DFT results

formula & space group & case & theory & remark & result & expt. \\
\hline
SrHgO$_{2}$ & P6$_{3}$/mmc & - & r2SCAN+rVV10 & - & calculated band gap 2.84 eV & - \\
Rb$_{2}$Li$_{14}$Pb$_{3}$O$_{14}$ & Immm & - & r2SCAN & - & net magnetization 0.00 μB per atom & - \\
YTh$_{2}$Ni$_{3}$Al$_{3}$ & Amm2 & nonmagnetic calculation & r2SCAN & - & theoretical density 7.91 g/cm^3; energy of cohesion 5.14 eV per atom; density of states at the Fermi energy 0.507 per eV per atom & - \\
CoTeCl & P3m1 & - & r2SCAN+rVV10 & - & theoretical density 5.67 g/cm^3; ΔE vs. competing phases 149 meV per atom; energy of cohesion 3.42 eV per atom & - \\
B2 TiNi & Pm$\bar{3}$m & - & r2SCAN & - & net magnetization 0.00 μB per atom & - \\
Cs4RbGdTe4 & I222 & - & PBE & - & theoretical density 3.69 g/cm^3; ΔE vs. competing phases 34 meV per atom; energy of cohesion 2.85 eV per atom & - \\
Ni$_{3}$Se$_{2}$S & Cm & - & r2SCAN & - & theoretical density 6.61 g/cm^3; ΔE vs. competing phases 26 meV per atom; energy of cohesion 4.03 eV per atom; density of states at the Fermi energy 0.36 per eV per atom & - \\
Cs$_{2}$CrF$_{4}$ & Cmce & - & r2SCAN+U & the magnetic order is undecided & largest local moment 3.09 μB; magnetic polarization J 0.33 T; ferromagnetic stabilization energy relative to the lowest competing magnetic order 0.0 meV per magnetic atom & - \\
HgB$_{2}$S$_{4}$ & I$\bar{4}$ & - & r2SCAN & - & calculated direct gap E$_{g}$^dir 2.39 eV & - \\
Sr$_{2}$SiS$_{4}$ & Fd$\bar{3}$m & - & r2SCAN+rVV10 & - & enthalpy of formation -1.57 eV per atom & - \\
NaFeO2 & P63mc & - & r2SCAN+U & - & enthalpy of formation -1.78 eV per atom & Na2Fe2O4 (phase not stated): formation enthalpy -1330.5 kJ/mol (298 K) \\
Bi$_{8}$Te$_{9}$ & R$\bar{3}$m & - & r2SCAN+rVV10 & - & enthalpy of formation -0.24 eV per atom & formation enthalpy -286.9 kJ/mol (powder, 298 K, EMF of concentration cells) \\